With r²SCAN, we obtain for SrIrIn4 [Pmma] a modulus of rigidity of 39 GPa and an E-modulus of 98 GPa. Calculations on YThCo4B4 [P4/mmm] with r²SCAN yield a modulus of rigidity of 113.9 GPa and an E-modulus of 278 GPa. With r²SCAN, we obtain for antiperovskite Ni3CdN a modulus of rigidity of 74 GPa and an E-modulus of 198 GPa. Calculations on B2 RuAl [Pm-3m] with r²SCAN yield a modulus of rigidity of 116 GPa and an E-modulus of 297 GPa. In experiments on it, the shear modulus is 106 GPa (polycrystal, experimental column of Table 8) and the Young's modulus is 267 GPa. With r²SCAN+rVV10, we obtain for BaGa2Ge2O8 [C2/c] a modulus of rigidity of 26 GPa and an E-modulus of 69 GPa. With r²SCAN, we obtain for Cs2SnO3 (cesium stannate) [Cmcm] a modulus of rigidity of 19 GPa and an E-modulus of 49 GPa. With r²SCAN, we obtain for ThIr [Cmcm] a modulus of rigidity of 21 GPa and an E-modulus of 61 GPa. With GGA-PBE, we obtain for Ho3W2B10 [P6/mmm] a modulus of rigidity of 193 GPa and an E-modulus of 451 GPa. With r²SCAN, we obtain for GdBiCr2O6 [Pmc21] a modulus of rigidity of 94 GPa and an E-modulus of 243 GPa. Calculations on TmNi3RuB4 [Pmn21] with GGA-PBE yield a modulus of rigidity of 88 GPa and an E-modulus of 232 GPa. Calculations on UO2(OH)2 (uranyl hydroxide) [P21/c] with r²SCAN+rVV10 yield a modulus of rigidity of 13 GPa and an E-modulus of 34 GPa. Calculations on O3-sodium chromite [R-3m] with r²SCAN+rVV10 yield a modulus of rigidity of 94 GPa and an E-modulus of 230 GPa. Calculations on Ce2ScB4 [R-3m] with GGA-PBE yield a modulus of rigidity of 43 GPa and an E-modulus of 110 GPa. With r²SCAN, we obtain for TaMnGe [Pnma] a modulus of rigidity of 102 GPa and an E-modulus of 259 GPa. With GGA-PBE, we obtain for Hf2CS MAX phase [P63/mmc] a modulus of rigidity of 123.1 GPa and an E-modulus of 299 GPa. Calculations on ReO3 (rhenium trioxide) [P6322] with GGA-PBE yield a modulus of rigidity of 113 GPa and an E-modulus of 279 GPa. When ReO3 (cubic, Pm-3m) is measured, the shear modulus is 110.4 GPa (300 K, Hill average from single-crystal elastic constants, ultrasonic pulse).